Computed values

Task: estimate the r²SCAN+rVV10 result for GdFeO3 [Pnma] (remark: without LO-TO splitting).
Answer: highest-frequency Γ mode without LO–TO splitting 634 cm-1
When it is measured, the highest zone-centre phonon is 640.5 cm⁻¹ (powder, 80 K, Raman).

Task: estimate the SCAN result for CuLaOSe [#129].
Answer: theoretical minimum vertical gap between the valence and conduction bands 1.82 eV
As measured, it has a band gap of 2.8 eV (powder, diffuse reflectance absorption edge).

Task: estimate the r²SCAN0 result for Al2Co3O12Si3 garnet.
Answer: cell volume per atom 9.2 Å³/atom
In the lab, it shows a volume of 9.40 Å³/atom (diffraction).

Task: estimate the optB86b-vdW result for Heusler Cu2InMn.
Answer: net spin moment 0.92 μB per atom
As measured, it has a saturation moment per atom of 1 μB.

Q: What does HSE06+D3 give for triclinic CuO4W (remark: in its own antiferromagnetic order)?
A: The net spin moment is 0.00 μB per atom.

Q: What does PBE+D3 give for UB4 [P4/mbm] (remark: in its own antiferromagnetic order)?
A: The net spin moment is 0.00 μB per atom.

Q: What does PBEsol with ACBN0's U's give for ZnIn2Te4 [I-4] (on the r2SCAN+rVV10 structure)?
A: The theoretical band gap Eg is 1.48 eV.
Experiment gives it a band gap of 1.4 eV (indirect, photoconductivity).

Task: estimate the HSE06+D3 result for As3Rh [#204].
Answer: C33 284 GPa, C44 87.9 GPa and C66 87.9 GPa

Task: estimate the r²SCAN+rVV10 result for chalcopyrite CuInS2.
Answer: unit-cell parameter a 5.495 angstrom and lattice constant c 11.094 angstrom
When CuInS2 (I-42d) is measured, a = 5.528, c = 11.08 Å (chalcopyrite, 298 K).

Q: What does r²SCAN0 give for CeO4V [#141]?
A: The theoretical band gap Eg is 3.33 eV.
As measured, it has a band gap of 1.8 eV (powder, diffuse reflectance).

Q: What does BLYP give for cubic O7P2Si [#205]?
A: The cell volume per atom is 11.8 Å³/atom.
In experiments on O7P2Si (P21/c), the volume is 11.01 Å³/atom (diffraction).

Q: What does PBE+D3 give for K4Nb2S11 [#29]?
A: The unit-cell parameter a is 13.079 angstrom, the b-axis lattice constant is 7.382 angstrom and the lattice constant c is 17.752 angstrom.
Experiment gives K4Nb2S11 (Pca21) a = 13.107, b = 7.471, c = 17.966 Å (293 K, diffraction, on the paper's own axes).

Q: What does BEEF-vdW give for A15 SnV3 [#223]?
A: The E_f is -0.04 eV atom⁻¹.
Experiment gives it a formation enthalpy of -66.9 kJ/mol (cubic, 298 K).

Task: estimate the PBE result for cubic InP [#216].
Answer: unit-cell parameter a 5.957 angstrom
As measured, it has a = 5.87 Å (cubic, single crystal).

Task: estimate the BLYP result for H2Mg7O16Si4 [#5].
Answer: unit-cell parameter a 10.393 angstrom, b-axis lattice constant 11.806 angstrom, lattice constant c 5.757 angstrom and unit-cell angle β 126.34 degrees

Q: What does optB86b-vdW give for tetragonal TlInSe2 [I4/mcm]?
A: The C33 is 76.5 GPa, the C44 is 13.3 GPa and the C66 is 12.3 GPa.
In experiments on TlInSe2 (I4/mcm), the C33 is 83.54 GPa (single crystal, ultrasonic pulse-echo overlap), the C44 is 11.88 GPa (single crystal, ultrasonic pulse-echo overlap) and the C66 is 11.24 GPa (single crystal, ultrasonic pulse-echo overlap).